Calculated properties

Within PBE, TiSiC2 [P3m1] (+1.2% biaxial strain in the (0001) plane) is found to have a unit-cell parameter a of 3.288 angstrom, a c-axis length of 5.086 angstrom, a density of 3.486 g/cc, an avg. NN distance r$_{NN}$ of 1.930 angstrom, a shortest Si–neighbor distance in the first coordination shell of 1.887 angstrom and a first-shell Si bond distance (max.) of 1.961 angstrom.

Within PBEsol, ordered Ta$_{0.125}$Nb$_{0.875}$N [Fmm2] (-2% uniaxial deformation along [001]) is found to have a unit-cell parameter a of 5.906 angstrom, a cell parameter along the b axis of 11.46 angstrom, a c-axis length of 9.956 angstrom, a density of 9.299 g/cc, an avg. NN distance r$_{NN}$ of 2.197 angstrom and a shortest Nb–neighbor distance in the first coordination shell of 2.194 angstrom.

Within PBE, Sr$_{2}$HfSnO$_{6}$ [C2/m] (at 3 gigapascals) is found to have a unit-cell parameter a of 9.966 angstrom, a cell parameter along the b axis of 5.767 angstrom, a c-axis length of 5.796 angstrom, a density of 6.962 g/cc, an avg. NN distance r$_{NN}$ of 2.158 angstrom and a shortest Sn–neighbor distance in the first coordination shell of 2.073 angstrom.

K$_{4}$HgP$_{2}$ [R$\bar{3}$m] was studied in PBEsol, where its unit-cell parameter a equals 5.609 angstrom, its c-axis length equals 26.90 angstrom, its density equals 2.848 g/cc and its avg. NN distance r$_{NN}$ equals 2.892 angstrom. Experimentally, it has a = 5.671 Å (single crystal, single-crystal X-ray diffraction).